Calculated properties

rev-vdW-DF2 gives Sc3TeS2 (P-3m1) a volume of 22 Å³ per atom.
r²SCAN+SOC predicts that φ-AgIn2 (I4/mcm) (-1.5% uniaxial strain along [001]) has a volume of 22 Å³ per atom. In experiments on unstrained AgIn2 (I4/mcm), the volume is 22.17 Å³/atom (diffraction).
MACE-MPA-0 (machine-learned potential) gives La2Pt8NiPd (P63/mmc) a volume of 19 Å³ per atom.
r²SCAN gives Ni3PtFe2Co2 (I4mm) a volume of 12 Å³ per atom.
r²SCAN predicts that TiNb2Si2 (P4/mbm) has a volume of 16 Å³ per atom.
r²SCAN predicts that In7Te10 (R32) (at 6 GPa) has a volume of 31 Å³ per atom. As measured, In7Te10 (R32) at ambient pressure has a volume of 35.52 Å³/atom (diffraction).
PBEsol predicts that Cu2HgSiTe4 (Pmn21) has a volume of 27 Å³ per atom.
rVV10 gives CHF3 (P63) (at 3 GPa) a volume of 10 Å³ per atom.
N12 predicts that FeOsLa2Si4 (Amm2) has a volume of 18 Å³ per atom.
SevenNet-l3i5 (machine-learned potential) gives L12 Ni3Sn (Pm-3m) (-1% biaxial strain in the (001) plane) a volume of 13 Å³ per atom. In experiments on unstrained Ni3Sn (Pm-3m), the volume is 13.03 Å³/atom (diffraction).
SevenNet-l3i5 (machine-learned potential) predicts that Mn3Pd11 (C2/m) has a volume of 15 Å³ per atom.
r²SCAN gives CrTiHf2N4 (Imma) (Imma order with 62% unlike pairs) a volume of 10 Å³ per atom.
optB88-vdW gives WHfS4 (Cmm2) a volume of 20 Å³ per atom.
MACE-MPA-0 (machine-learned potential) gives Y4Sb3S (Pmm2) (+0.5% biaxial strain in the (100) plane) a volume of 29 Å³ per atom.
PBEsol predicts that PdCd2Ba (Cmcm) has a volume of 25 Å³ per atom.
PBEsol gives spinel Al2CdO4 (Fd-3m) (at 4 GPa) a volume of 10 Å³ per atom.